At the HSE06 hybrid DFT level, monoclinic Au₂SiS₃ (space group Cc) (same cell size and shape as Au₂GeS₃) shows a calculated smallest direct gap of 2.485 eV.

At the DFT (PBEsol) level, orthorhombic BaAu₂SnSe₄ (space group I222) shows a calculated smallest direct gap of 0.334 eV.

According to HSE06 hybrid DFT, cubic CuAt (space group F-43m) has a calculated smallest direct gap of 1.318 eV.

At the revPBE0 level, beta-HgS shows a calculated smallest direct gap of 1.184 eV. As measured, HgS (F-43m) has an optical gap of 0.54 eV (film, absorption edge from transmission and reflection).

According to DFT-LDA, tetragonal ScAlN₂ (space group I4₁/amd) (ε_biax = -3% in the (110) plane) has a calculated smallest direct gap of 0.587 eV.

According to HSE06 hybrid DFT, Cu2HgGeSe2Te2 (space group Fmm2) (+0.8% biaxial strain in the (010) plane) (remark: doubtful) has a calculated smallest direct gap of 0.369 eV.

At the DFT (PBEsol) level, YSc2GaN4 (space group Pm) shows a calculated smallest direct gap of 1.715 eV.

According to TASK, tetragonal Mg₂SeTe (space group I-42d) has a calculated smallest direct gap of 4.467 eV.

According to HSE06+D3(BJ), tetragonal BeS (space group P4/nmm) has a calculated smallest direct gap of 4.211 eV.

At the HISS level, tetragonal NaMg₄SbBi₂ (space group P4/mmm) shows a calculated smallest direct gap of 1.037 eV.

According to PBEsol+D3(BJ), rhombohedral MgCdS₂ (space group R3m) (ε_biax = +1.5% in the (0001) plane) has a calculated smallest direct gap of 2.018 eV.

According to PBEsol+D3(BJ), 1T-SnSSe (+1% uniaxial deformation along [11-20]) has a calculated smallest direct gap of 1.196 eV.